First-principles data

crystal; space group; system; experiment; theory; remark; maximum zone-center phonon frequency (no LO-TO splitting) [cm^-1]
NbV; Cmmm; -; -; PBE; without LO-TO splitting; 226
TiCoPtAl; Pmmm; -; -; revPBE; without LO-TO splitting; 327
AlB2PAs2; P3m1; -; -; MACE-MPA-0 (machine-learned potential); without LO-TO splitting; 501
CoNi2Cu; P3m1; -; -; EAM (force field); without LO-TO splitting; 302
wurtzite AlAs; P63mc; -; AlAs (zinc blende, F-43m): highest zone-centre phonon = 363 cm⁻¹ (Raman); PBEsol; without LO-TO splitting; 357
W7Ru; P-4m2; -; -; GFN1-xTB (tight binding); without LO-TO splitting; 377
Sc2Cd3SnO8; Cm; -; -; SevenNet-0+D3(BJ) (machine-learned potential); without LO-TO splitting; 662
zinc-blende InSb; F-43m; -1% uniaxial strain along [111]; unstrained InSb (zincblende, F-43m): highest zone-centre phonon = 179.6 cm⁻¹ (300 K, polarized micro-Raman); PET-MAD-S 1.6 (machine-learned potential); without LO-TO splitting; 177
Au3Sb; P-6m2; -; -; PET-OMat-S (machine-learned potential); without LO-TO splitting; 131
niobium(IV) telluride (NbTe2); -; atomically thin sheet; -; MS2; without LO-TO splitting; 283
SiGe; P3m1; [0001] axis strained by +1.5%, remaining dimensions unchanged; Si0.5Ge0.5 (diamond-type random alloy, Fd-3m): highest zone-centre phonon = 490 cm⁻¹ (film, 300 K, Raman scattering); Tersoff (force field); without LO-TO splitting; 500
SnSiO4; Cmmm; -; -; CHGNet 0.3.0 (machine-learned potential); without LO-TO splitting; 794
NaLiNb2O4; P-3m1; -; -; PBE; without LO-TO splitting; 676
double perovskite Ba2ScNbO6; Fm-3m; +1.6% biaxial strain in (001), no Poisson relaxation; -; PBEsol; without LO-TO splitting; 760
cadmium germanium nitride (CdGeN2); R3m; -; -; PET-OMAD-S (machine-learned potential); without LO-TO splitting; 833
YScN2; P4/mmm; +1.6% uniaxial strain along [110], other dimensions held; -; PET-MAD-S 1.6 (machine-learned potential); without LO-TO splitting; 513
Bi2PbSnO6; R-3; -; -; PBE; without LO-TO splitting; 560
L12 AuCu3; -; -; -; CHGNet 0.3.0 (machine-learned potential); without LO-TO splitting; 178
hafnium zirconate (HfZrO4); R-3m; pressure: 3 GPa; -; PBEsol; without LO-TO splitting; 598
Sn2GeSe6; -; atomically thin sheet; -; PET-OMat-S (machine-learned potential); without LO-TO splitting; 264
titanium orthosilicate (TiSiO4); F-43m; ε_biax = +0.75% in the (001) plane; -; PBE; without LO-TO splitting; 1048
Sn3Se2Te; P-3m1; ε_biax = -0.75% in the (0001) plane; -; PBEsol; without LO-TO splitting; 154
YGaN2; I4_1/amd; keeping the YScN2 lattice; -; PET-OMat-S+D3(BJ) (machine-learned potential); without LO-TO splitting; 479
MoSSe; P-6m2; sheared by +6.75% between the [11-20] and [1-100] axes; MoSSe (Janus 2H-type monolayer, P3m1): highest zone-centre phonon = 444 cm⁻¹ (monolayer, 10 K, Raman); GFN1-xTB (tight binding); without LO-TO splitting; 390
TaNbP2; Cm; -; -; PET-OMat-S (machine-learned potential); without LO-TO splitting; 407
InGaSe2; -; sheet, +2% biaxial strain in its plane; -; MACE-MPA-0 (machine-learned potential); without LO-TO splitting; 241
GeInSbS4; I-4m2; -; -; MACE-MPA-0 (machine-learned potential); without LO-TO splitting; 268
HfZrNbN3; Imm2; -; -; PET-OMat-S (machine-learned potential); without LO-TO splitting; 532
Cu2InGaO4; P-3m1; -; -; PBE+D3(BJ); without LO-TO splitting; 708
W3MoO12; P4/mmm; -; -; PET-OMat-S (machine-learned potential); without LO-TO splitting; 988
FeMn7C2; P4/mmm; -; -; MACE-MPA-0 (machine-learned potential); without LO-TO splitting; 646
Cd2SeTe; P3m1; -; -; LDA; without LO-TO splitting; 189